Simulation summary

When AlCu (C2/m) is measured, the volume is 14.03 Å³/atom (diffraction). PET-OMAD-S (machine-learned potential) predicts that AlCu (P4/mmm) has a volume of 13.0 Å³/atom.
r2SCAN meta-GGA gives Al3Lu (#221) (lattice parameters set to ScAl3 values) a resistivity at 300 K of 5.4 μΩ cm.